crystal; space group; system; theory; remark; result; experiment
AuAgZn2; Fm-3m; -; MS2; -; "DOS within ~0.2 eV of EF 0.238 states/eV per atom; Fermi velocity averaged over the Fermi surface 14.31 10⁵ m/s"; -
MnMo5; Cmmm, No. 65; -; DFT (r2SCAN); not the ground state; "DOS within ~0.2 eV of EF 0.727 states/eV per atom; spin polarization around the Fermi energy 44.75 %; isotropic shear modulus μ (Hill approximation) 96.39 GPa; modulus of elasticity (Hill average) 253.3 GPa; maximum atom-resolved spin moment 3.309 μB; Poisson's ratio (Voigt–Reuss–Hill average) 0.314"; -
B4NP2Sb; P3m1, No. 156; -; DFT (PBEsol); -; DOS within ~0.2 eV of EF 0.138 states/eV per atom; -
ZrNbF6; Fm-3m, No. 225; -; r²SCAN+SOC; doubtful: a missing or small moment may come from starting with too little spin, or none; DOS within ~0.2 eV of EF 1.098 states/eV per atom; -
Na2Li2TaO4; C2/m, No. 12; -; DFT (r2SCAN); -; DOS within ~0.2 eV of EF 0.215 states/eV per atom; -
Hf2NiSi2; C2/m, No. 12; (001) biaxial strain, ε = -2.4%; HSE12s; -; "DOS within ~0.2 eV of EF 0.390 states/eV per atom; E_strain 19.33 meV/atom; average in-plane normal stress (+ tensile, − compressive) -8.769 GPa"; -
half-Heusler NiMnSb; F-43m, No. 216; -; WC; -; "DOS within ~0.2 eV of EF 0.246 states/eV per atom; Fermi velocity averaged over the Fermi surface 8.109 10⁵ m/s; spin polarization around the Fermi energy 94.54 %; maximum atom-resolved spin moment 3.574 μB"; ordered moment 3.85 μB (for Mn, XMCD sum rules)
TaTi3P4; C2, No. 5; 16 GPa; BEEF-vdW; -; DOS within ~0.2 eV of EF 0.879 states/eV per atom; -
Nb3Ru; Pm-3n, No. 223; [111] axis strained uniaxially by +1%; r²SCAN+rVV10; -; "DOS within ~0.2 eV of EF 0.665 states/eV per atom; E_strain 0.858 meV/atom; longitudinal stress in uniaxial tension (+) or compression (−) 1.653 GPa"; -
Fe4SnC2Se; P-6m2, No. 187; -; LAK; -; "DOS within ~0.2 eV of EF 0.616 states/eV per atom; spin polarization around the Fermi energy -25.56 %; maximum atom-resolved spin moment 3.151 μB"; -
TiC; P63/mmc, No. 194; 6 GPa; DFT (LDA); -; "DOS within ~0.2 eV of EF 0.259 states/eV per atom; Fermi velocity averaged over the Fermi surface 4.277 10⁵ m/s"; -
Ga2GeN; P63/mmc, No. 194; 6 GPa; DFT (PBEsol); -; DOS within ~0.2 eV of EF 0.330 states/eV per atom; -
Co5CuP; P4/mmm, No. 123; -; DFT (PBEsol); -; "DOS within ~0.2 eV of EF 1.394 states/eV per atom; spin polarization around the Fermi energy -70.53 %; maximum atom-resolved spin moment 1.679 μB"; -
Y4SnSbS2; P2/m; -0.8% biaxial strain in the (010) plane; optPBE-vdW; -; DOS within ~0.2 eV of EF 0.324 states/eV per atom; -
Au3Sn; Pmmn, No. 59; -; DFT (PBEsol); -; DOS within ~0.2 eV of EF 0.257 states/eV per atom; -
MgTaAg6; P4/mmm, No. 123; cell parameters taken from MgTaPd6; DFT (PBEsol); -; DOS within ~0.2 eV of EF 0.605 states/eV per atom; -
FeB-type MnB; Pnma, No. 62; -; LDA (VWN); -; "DOS within ~0.2 eV of EF 0.686 states/eV per atom; spin polarization around the Fermi energy 35.60 %; maximum atom-resolved spin moment 1.793 μB"; -
PTeSe3; P21/m, No. 11; 6 GPa; OFR2; doubtful; DOS within ~0.2 eV of EF 0.434 states/eV per atom; -
C15 ZrCo2; -; -; hybrid DFT (HSE06); -; DOS within ~0.2 eV of EF 0.834 states/eV per atom; -
TiNb5Ir2; P-4m2, No. 115; -; hybrid DFT (HSE06); -; DOS within ~0.2 eV of EF 0.388 states/eV per atom; -
Fe7Ni; Cmmm, No. 65; -; WC; -; "DOS within ~0.2 eV of EF 1.011 states/eV per atom; spin polarization around the Fermi energy 20.49 %; maximum atom-resolved spin moment 2.326 μB"; -
ZrRuMnAl; F-43m, No. 216; +1.6% strain along the [001] axis, no transverse cell relaxation; DFT (LDA); -; "DOS within ~0.2 eV of EF 1.095 states/eV per atom; Fermi velocity averaged over the Fermi surface 1.816 10⁵ m/s; spin polarization around the Fermi energy -84.92 %; maximum atom-resolved spin moment 1.741 μB; E_strain 3.036 meV/atom; longitudinal stress in uniaxial tension (+) or compression (−) 4.287 GPa"; -
Zr4AuIn3; P4/mmm, No. 123; -; r²SCAN+SOC; -; DOS within ~0.2 eV of EF 0.610 states/eV per atom; -
Mn3FeNi4; I4/mmm; -; DFT (PBEsol); doubtful; "DOS within ~0.2 eV of EF 0.979 states/eV per atom; spin polarization around the Fermi energy -39.86 %"; -
Ru2IrCo3Ni2; Pmmm, No. 47; (001) biaxial strain, ε = +0.75%; OFR2; -; "DOS within ~0.2 eV of EF 1.084 states/eV per atom; spin polarization around the Fermi energy -8.96 %; maximum atom-resolved spin moment 1.714 μB"; -
Hf2O3; C2/m, No. 12; [010] axis strained uniaxially by -1.5%; DFT (PBEsol); -; "DOS within ~0.2 eV of EF 0.338 states/eV per atom; E_strain 1.698 meV/atom; longitudinal stress in uniaxial tension (+) or compression (−) -3.084 GPa"; -
La3Tl; Pm-3m, No. 221; -; DFT (PBEsol); -; "DOS within ~0.2 eV of EF 1.411 states/eV per atom; Fermi velocity averaged over the Fermi surface 2.957 10⁵ m/s"; -
CaRhSe3; Cmcm; -; r²SCAN-L; -; DOS within ~0.2 eV of EF 0.550 states/eV per atom; -
Y3ZrIr2Rh2; P4mm; -; optPBE-vdW; -; DOS within ~0.2 eV of EF 0.505 states/eV per atom; -
PtPd3Ni2Si3; Amm2, No. 38; +1.5% biaxial (001) strain at constant perpendicular cell length; revTPSS; -; DOS within ~0.2 eV of EF 0.251 states/eV per atom; -
Nb7Co; Pm-3; -; DFT (r2SCAN); -; DOS within ~0.2 eV of EF 1.105 states/eV per atom; -
Ti6CoPt; I4/mmm; +2% biaxial strain in the (001) plane, other dimensions held; MS-PBEl; doubtful: the average over energy may be far from the value at the Fermi level itself, and can even change the other way; DOS within ~0.2 eV of EF 1.264 states/eV per atom; -